According to PBEsol, Sr3Au2Mg2P4 [P-3m1] (on the lattice of Sr3Ag2Mg2P4) (remark: without LO-TO splitting) has a highest phonon wavenumber at q = 0 (without LO–TO splitting) of 332 cm⁻¹.

According to HSE06+D3(BJ), 1T-HfSe2 [P-3m1, trigonal] (-0.8% uniaxial deformation along [11-20]) (remark: without LO-TO splitting) has a highest phonon wavenumber at q = 0 (without LO–TO splitting) of 236 cm⁻¹.

According to PBEsol, monoclinic AlPdTe4 [C2/m, monoclinic] (ε_biax = -1.6% in the (001) plane) (remark: without LO-TO splitting) has a highest phonon wavenumber at q = 0 (without LO–TO splitting) of 289 cm⁻¹.

According to PET-OMAD-S+D3(BJ) (machine-learned potential), MgCdHg2Se4 [I-42m] (+1.6% uniaxial strain along [100]) (remark: without LO-TO splitting) has a highest phonon wavenumber at q = 0 (without LO–TO splitting) of 290 cm⁻¹.

At the r2SCAN level, V5Pd [Cmmm] (remark: without LO-TO splitting) shows a highest phonon wavenumber at q = 0 (without LO–TO splitting) of 292 cm⁻¹.

At the PET-OMat-S (machine-learned potential) level, TiMnCoSn [F-43m] (remark: without LO-TO splitting) shows a highest phonon wavenumber at q = 0 (without LO–TO splitting) of 253 cm⁻¹.

At the PBEsol level, tetragonal Ni2LaSi2 [I4/mmm, tetragonal] (remark: without LO-TO splitting) shows a highest phonon wavenumber at q = 0 (without LO–TO splitting) of 342 cm⁻¹.

At the PBEsol level, trigonal Sr3SeTe2 [P-3m1, trigonal] (remark: without LO-TO splitting) shows a highest phonon wavenumber at q = 0 (without LO–TO splitting) of 164 cm⁻¹.

According to PBEsol, monoclinic Ta6O [C2/m, monoclinic] (ε_biax = -2.4% in the (001) plane) (remark: without LO-TO splitting) has a highest phonon wavenumber at q = 0 (without LO–TO splitting) of 660 cm⁻¹.

According to r2SCAN, orthorhombic RuWV4 [Cmmm, orthorhombic] (ε_biax = -3% in the (001) plane) (remark: without LO-TO splitting) has a highest phonon wavenumber at q = 0 (without LO–TO splitting) of 364 cm⁻¹.

At the HSE06+D3 level, Br3F [Cmc21] (at 2 GPa) (remark: without LO-TO splitting) shows a highest phonon wavenumber at q = 0 (without LO–TO splitting) of 493 cm⁻¹.

According to PBEsol, orthorhombic SnInF5 [Immm, orthorhombic] (remark: without LO-TO splitting) has a highest phonon wavenumber at q = 0 (without LO–TO splitting) of 556 cm⁻¹.

At the r2SCAN level, Sr4Sc4In3Ga [I4mm] (-1% uniaxial strain along [110]) (remark: without LO-TO splitting) shows a highest phonon wavenumber at q = 0 (without LO–TO splitting) of 233 cm⁻¹.

As measured, Si0.5Ge0.5 (diamond-type random alloy, Fd-3m) has a highest zone-centre phonon of 490 cm⁻¹ (film, 300 K, Raman scattering). According to PBEsol, zinc-blende Si0.5Ge0.5 [F-43m, cubic] (+3.6% uniaxial deformation along [001]) (remark: without LO-TO splitting) has a highest phonon wavenumber at q = 0 (without LO–TO splitting) of 404 cm⁻¹.

In the lab, unstrained AlAs (zinc blende, F-43m) shows a highest zone-centre phonon of 363 cm⁻¹ (Raman). At the HSE06 level, B8 AlAs (+2% strain along [0001], no Poisson relaxation) (remark: without LO-TO splitting) shows a highest phonon wavenumber at q = 0 (without LO–TO splitting) of 384 cm⁻¹.

According to PBEsol, rhombohedral SnPbS2 [R-3m, rhombohedral] (remark: without LO-TO splitting) has a highest phonon wavenumber at q = 0 (without LO–TO splitting) of 232 cm⁻¹.

At the HSE06 level, Sc2InAlN4 [P3m1] (on the lattice of Sc2GaAlN4) (remark: without LO-TO splitting) shows a highest phonon wavenumber at q = 0 (without LO–TO splitting) of 823 cm⁻¹.

According to PBEsol, orthorhombic RuSi [Pnma, orthorhombic] (remark: without LO-TO splitting) has a highest phonon wavenumber at q = 0 (without LO–TO splitting) of 434 cm⁻¹.

According to PBEsol, stannite Cu2HgGeS4 [I-42m] (-2.25% uniaxial strain along [110], other dimensions held) (remark: without LO-TO splitting) has a highest phonon wavenumber at q = 0 (without LO–TO splitting) of 381 cm⁻¹.

According to PBEsol, monoclinic BiSbV2O8 [P2, monoclinic] (+4.5% biaxial strain in (100), no Poisson relaxation) (remark: without LO-TO splitting) has a highest phonon wavenumber at q = 0 (without LO–TO splitting) of 883 cm⁻¹.

At the PBEsol level, orthorhombic V3B4 [Immm, orthorhombic] (-2% uniaxial deformation along [100]) (remark: without LO-TO splitting) shows a highest phonon wavenumber at q = 0 (without LO–TO splitting) of 927 cm⁻¹.

In the lab, unstrained PtO2 (α, P-3m1) shows a highest zone-centre phonon of 560 cm⁻¹ (Eg, highest of Raman-active modes only, Raman scattering). At the HSE06 level, β-PtO2 (-4.5% uniaxial deformation along [001]) (remark: without LO-TO splitting) shows a highest phonon wavenumber at q = 0 (without LO–TO splitting) of 777 cm⁻¹.

According to r2SCAN, trigonal SrBaLi2Sb2 [P-3m1, trigonal] (remark: without LO-TO splitting) has a highest phonon wavenumber at q = 0 (without LO–TO splitting) of 345 cm⁻¹.

At the r2SCAN level, B3N2P [Imm2] (-1.5% biaxial strain in the (100) plane) (remark: without LO-TO splitting) shows a highest phonon wavenumber at q = 0 (without LO–TO splitting) of 1053 cm⁻¹.

At the PBEsol level, Ca4S3Se [P4/mmm] (at 1.5 GPa) (remark: without LO-TO splitting) shows a highest phonon wavenumber at q = 0 (without LO–TO splitting) of 285 cm⁻¹.

According to PET-OMAD-S (machine-learned potential), orthorhombic In2Ga2P3Bi [Cmm2, orthorhombic] (remark: without LO-TO splitting) has a highest phonon wavenumber at q = 0 (without LO–TO splitting) of 308 cm⁻¹.

At the LDA level, KScTe2 [P63/mmc] (remark: without LO-TO splitting) shows a highest phonon wavenumber at q = 0 (without LO–TO splitting) of 252 cm⁻¹.

At the r2SCAN level, tetragonal Zn3BeTe4 [P-4m2, tetragonal] (ε_biax = +2.4% in the (100) plane) (remark: without LO-TO splitting) shows a highest phonon wavenumber at q = 0 (without LO–TO splitting) of 442 cm⁻¹.

According to rigid-ion Morse (force field), Ba3GeO5 [P-43m] (remark: without LO-TO splitting) has a highest phonon wavenumber at q = 0 (without LO–TO splitting) of 878 cm⁻¹.

According to rVV10, tetragonal BiSbOS2 [P4/nmm, tetragonal] (ε_biax = +3% in the (001) plane) (remark: without LO-TO splitting) has a highest phonon wavenumber at q = 0 (without LO–TO splitting) of 438 cm⁻¹.

According to r2SCAN, Mg5SSe4 [I4/mmm] (-0.75% biaxial strain in the (001) plane) (remark: without LO-TO splitting) has a highest phonon wavenumber at q = 0 (without LO–TO splitting) of 320 cm⁻¹.

At the LDA level, trigonal Mo2SSe2Te [P3m1, trigonal] (remark: without LO-TO splitting) shows a highest phonon wavenumber at q = 0 (without LO–TO splitting) of 370 cm⁻¹.